First-principles data

DFT-r2SCAN run on ReCaH9 [P63/mmc] (remark: doubtful: it includes the strain energy of another functional's geometry) finished: formation energy = -0.27 eV per atom
HSE06@PBE run on GaIn2N3 [Cmc21] finished: theoretical smallest direct gap = 1.088 eV
DFT (LDA) run on Al4GaInP6 [P3m1] finished: elastic constant C33 = 169.1 GPa, elastic constant C44 = 40.96 GPa, highest zone-centre vibration of the computed cell = 480.7 cm⁻¹
DFT (LDA) run on Ga3AlP2As2 [R3m], (11-20) surface, 5.9 Å film finished: ionization energy = 5.38 eV
SevenNet-0 (machine-learned potential) run on TiWV2(110) surface [Fm-3m], film thickness 6.5 Å finished: surface energy = 2.81 J/m²
PET-MAD-S 1.6 (machine-learned potential) run on FeSi-type RuSi [P213], (001) surface, 11.8 Å film finished: surface energy = 2.33 J/m²
HSE06@PBE run on orthorhombic tridymite (SiO2) [C2221] finished: theoretical band gap = 7.36 eV; vs expt.: SiO2 (amorphous, fused silica): band gap 9.0 eV (298 K)
DFT (LDA) run on gallium(III) antimonide (GaSb), (110)-oriented film, about 9 Å thick, with bismuth in place of the outermost antimony finished: ionization energy = 4.31 eV
HSE06@PBE run on 2H-stannic sulfide [P-3m1], substitutional Hf impurity at the Sn site, 1 of 9 replaced finished: theoretical widest gap near the Fermi level = 1.820 eV, theoretical gap between filled and empty levels = 1.820 eV; vs expt.: SnS2 (P-3m1): band gap 2.1 eV (n-type)
DFT-PBEsol run on ZnHg2SSe2(010) surface [Cm], film thickness 8.5 Å finished: electron affinity = 4.68 eV
DFT-r2SCAN run on VTi3Si2Ge2 [Pmmm], substitutional Al impurity at the Ge site, doped with 25% aluminum, biaxially strained by -1.6% in the ordered crystal's own (001) plane finished: density of states within about 0.4 eV of the Fermi level = 0.612 states/eV per atom
HSE06@PBE run on gallium orthoniobate (GaNbO4) [Cmmm], (010) facet, film thickness 6.7 Å finished: theoretical smallest direct gap = 4.842 eV
DFT (LDA) run on Hf4S4TeSe3 [P1] (remark: doubtful: it includes the strain energy of another functional's geometry) finished: formation energy = -1.54 eV per atom
rev-vdW-DF2 run on alpha-argentic fluoride [Pbca], 2D slab, 2 layers thick finished: work function = 7.07 eV
PET-OMat-S (machine-learned potential) run on Zn6S4SeTe [P3m1], substitutional Bi impurity at the Te site, 1 of 4 replaced finished: substitution energy = 1.58 eV
DFT-PBEsol run on In2NP [P3m1] finished: formation energy = 0.06 eV per atom
DFT (LDA) run on TaNbSe8 [P422], (110) surface, 8.3 Å film (remark: doubtful) finished: density of states at the Fermi level = 0.459 states/eV per atom
PBE+D3(BJ) run on ZrHfCl8 [P2] finished: mean distance from Zr to its 6 nearest neighbours = 2.503 Å
PBE0@PBE run on cadmium dichloride (CdCl2) [R-3m], 2D slab, 5 layers thick finished: theoretical smallest direct gap = 5.655 eV; vs expt.: bulk CdCl2 (R-3m): band gap 6.4 eV (single crystal, near-normal-incidence reflectance)
DFT-PBE run on CdRh2Ge3 [Fmm2] finished: density = 8.717 g/cm³, mean distance to the nearest neighbour = 2.644 Å, lattice constant a = 5.592 Å, lattice constant b = 8.880 Å, lattice constant c = 8.226 Å, mean distance from Ge to its 15 nearest neighbours = 3.085 Å
SevenNet-0 (machine-learned potential) run on SnGe [F-43m], (110) surface, 11.0 Å film, hydrogen-capped finished: surface energy relative to the bulk and H2 molecules = 0.206 J/m²
SevenNet-l3i5 (machine-learned potential) run on Ga2ScYN4 [P2/m] finished: shear modulus (Hill average) = 50.85 GPa, Young's modulus (Hill average) = 139.9 GPa, Poisson's ratio (Hill average) = 0.375, longitudinal speed of sound in a polycrystal = 6.561 km/s, transverse speed of sound in a polycrystal = 2.930 km/s, elastic Debye temperature = 435.5 K
GLLB-SC run on W2SSe3 [P2/m] (remark: doubtful) finished: electron effective mass = 0.47 electron masses
DFT-r2SCAN run on TiKPBr2 [P-6m2], substitutional Se impurity at the P site, 1 of 7 replaced finished: substitution energy = -1.53 eV
DFT-PBE run on In [I4/mmm] finished: volume = 27.5 Å³ per atom; vs expt.: volume 25.49 Å³/atom (diffraction)
DFT-r2SCAN run on TiSnPtSe6 [Cm], sheet, 2 layers finished: ionization energy = 5.64 eV
PBE+D3 run on chalcopyrite silver gallium ditelluride, substitutional Pb impurity at the Ag site, 1 of 8 replaced (remark: doubtful: the cell isn't fully relaxed) finished: theoretical gap between filled and empty levels = 0.000 eV
DFT-PBE run on Ca2P [R-3m], (11-20) surface, 10.4 Å film finished: density of states within about 0.2 eV of the Fermi level = 0.410 states/eV per atom
DFT-PBE run on titanium monosilicide (TiSi), (010)-oriented film, thickness ≈ 10 Å finished: work function = 3.65 eV
PBE+D3(BJ) run on CdMgCl4 [C2/m], substitutional Sb impurity at the Cd site, 1 of 6 replaced finished: substitution energy = 2.58 eV
DFT-PBEsol run on Al2MgSe4 spinel finished: highest zone-centre vibration of the computed cell = 367.3 cm⁻¹, Poisson's ratio (Hill average) = 0.325, longitudinal speed of sound in a polycrystal = 4.981 km/s, transverse speed of sound in a polycrystal = 2.535 km/s, elastic Debye temperature = 301.6 K
DFT-PBEsol run on GeSi3C3Sn(11-20) surface [R3m], film thickness 5.0 Å finished: density of states within about 0.2 eV of the Fermi level = 0.285 states/eV per atom